Task: estimate the MACE-MPA-0 (machine-learned potential) result for Al2 Ir1 Lu1 in Cmcm.
Answer: Voigt–Reuss–Hill shear modulus 43.62 GPa, aggregate Young's modulus Y (VRH) 115.6 GPa, highest Γ-point phonon frequency of the simulation cell 328.1 cm-1, Hill-averaged Poisson ratio 0.326, polycrystalline longitudinal sound velocity 4.195 km s⁻¹ and transverse elastic wave velocity in the polycrystal 2.133 km s⁻¹

Task: estimate the PET-OMAD-S (machine-learned potential) result for Ga1 Hf1 Sn2 in I4/mmm.
Answer: bulk modulus 94 GPa

Task: estimate the PBEsol result for Ga1 In1 Pt2 Si2 in P2_1/m (superlattice with a 2 + 2 repeat).
Answer: average volume per atom 18 Å3/atom

Q: What does r2SCAN give for Cr2Fe4CoRu in P-4m2 (1 + 1 superlattice) (remark: doubtful)?
A: The density of states N(E) averaged over approximately EF ± 0.4 eV is 0.860 states/eV per atom, the spin polarisation in the vicinity of the Fermi level is -38.54 % and the largest local spin magnetic moment μ_spin is 2.524 Bohr magnetons.

Q: What does WC give for Ni1 Pt1 Sc3 Ti1 in P4/mmm (superlattice with a 1 + 1 repeat)?
A: The density of states N(E) averaged over approximately EF ± 0.4 eV is 0.980 states/eV per atom and the largest local spin magnetic moment μ_spin is 0.001 Bohr magnetons.

Task: estimate the GW (G0W0 from r2SCAN) result for chalcopyrite MgSnSb2.
Answer: calculated E_gap 1.1 eV

Task: estimate the PET-MAD-S 1.6 (machine-learned potential) result for Ag1 Cd4 in I4/m.
Answer: formation energy 0.0 eV per atom

Task: estimate the HSE06 result for Au2Ga in I4/mmm.
Answer: average volume per atom 17 Å3/atom
Experimentally, Au2Ga (Cmc21) has a volume of 16.81 Å³/atom (diffraction).

Task: estimate the HSE06 result for Ba2 Br1 C1 I1 N1 P1 in Pm (superlattice with a 2 + 2 repeat).
Answer: E_onset (α = 10 μm⁻¹) 3.758 eV, reflectance R at λ = 589 nm 12.16 %, real refractive index (589 nm) 2.071, extinction coefficient k at 589 nm 0.000, real refractive index (193 nm) 2.117 and extinction coefficient k at 193 nm 0.804

Task: estimate the PBEsol+DMFT result for N2 Ti1 V1 in R-3m (superlattice with a 2 + 2 repeat).
Answer: largest long-lived d-shell local moment in the paramagnetic state 0.708 Bohr magnetons, largest equal-time local magnetic moment of any d shell 1.913 Bohr magnetons and ratio of the quasiparticle effective mass to the band mass 1.757

Q: What does PBEsol give for Ba1 Ge2 Ni2 Si2 Sr1 Zn2 in C222 (superlattice with a 1 + 1 repeat)?
A: The average volume per atom is 18 Å3/atom.

Task: estimate the PBEsol result for Ge1 O4 Sn1 in P-42_1m (superlattice with a 2 + 2 repeat).
Answer: Voigt–Reuss–Hill shear modulus 105.1 GPa, aggregate Young's modulus Y (VRH) 269.2 GPa, Hill-averaged Poisson ratio 0.281, polycrystalline longitudinal sound velocity 7.258 km s⁻¹, transverse elastic wave velocity in the polycrystal 4.004 km s⁻¹ and Debye characteristic temperature from elastic data 601.3 K

Q: What does PET-OMat-S (machine-learned potential) give for Ba2 Fe1 O6 Ru1 in Fm-3m?
A: The Voigt–Reuss–Hill shear modulus is 79.29 GPa, the aggregate Young's modulus Y (VRH) is 200.9 GPa, the elastic stiffness c11 is 225.1 GPa, the elastic stiffness c12 is 102.5 GPa, the elastic stiffness c44 is 94.20 GPa and the highest Γ-point phonon frequency of the simulation cell is 673.9 cm-1.

Task: estimate the HSE06+D3(BJ) result for a free-standing 2D crystal of Bi1 Hf1 Te1.
Answer: calculated E_gap 0.0 eV

Task: estimate the rev-vdW-DF2 result for C1 Mo1 V1 in P3m1 (superlattice with a 3 + 3 repeat) (remark: doubtful: it includes the strain energy of another functional's geometry).
Answer: formation energy -0.3 eV per atom

Task: estimate the MACE-MPA-0 (machine-learned potential) result for CuPtAl3 in P2/m (1 + 1 superlattice).
Answer: bulk modulus 139 GPa

Task: estimate the PBEsol result for AgScS2 in I-42d.
Answer: average volume per atom 23 Å3/atom

Task: estimate the HSEsol result for Ba4 P1 Pb1 in P4/mmm.
Answer: average volume per atom 42 Å3/atom

Task: estimate the PBEsol result for Co1 Fe2 Pt1 in I4/mmm.
Answer: total magnetic moment per atom 1.8 μB/atom

Task: estimate the rMGGAC result for rock-salt MnO in Fm-3m (remark: not the ground state).
Answer: total magnetic moment per atom 2.5 μB/atom

Q: What does r2SCAN give for Au2 Hf1 Hg1 Li2 in Cm?
A: The average distance d_avg from Au to the 12 nearest atoms is 2.964 Å.

Task: estimate the PBEsol result for Sb in I4_1/amd.
Answer: average volume per atom 28 Å3/atom
Experimentally, Sb (R-3m) has a volume of 30.21 Å³/atom (299 K, diffraction).

Task: estimate the r2SCAN result for Hg1 Se1 Sn1 in Cmme.
Answer: density of states N(E) averaged over approximately EF ± 0.4 eV 0.140 states/eV per atom

Task: estimate the EAM (force field) result for Cu3 Ni3 Ti4 in Cmme (superlattice with a 2 + 2 repeat) (remark: doubtful: it relaxed to a cell whose proportions differ from the given one's by over 8%).
Answer: Voigt–Reuss–Hill shear modulus 35.29 GPa, aggregate Young's modulus Y (VRH) 96.36 GPa, Hill-averaged Poisson ratio 0.365, polycrystalline longitudinal sound velocity 4.987 km s⁻¹, transverse elastic wave velocity in the polycrystal 2.297 km s⁻¹ and Debye characteristic temperature from elastic data 320.8 K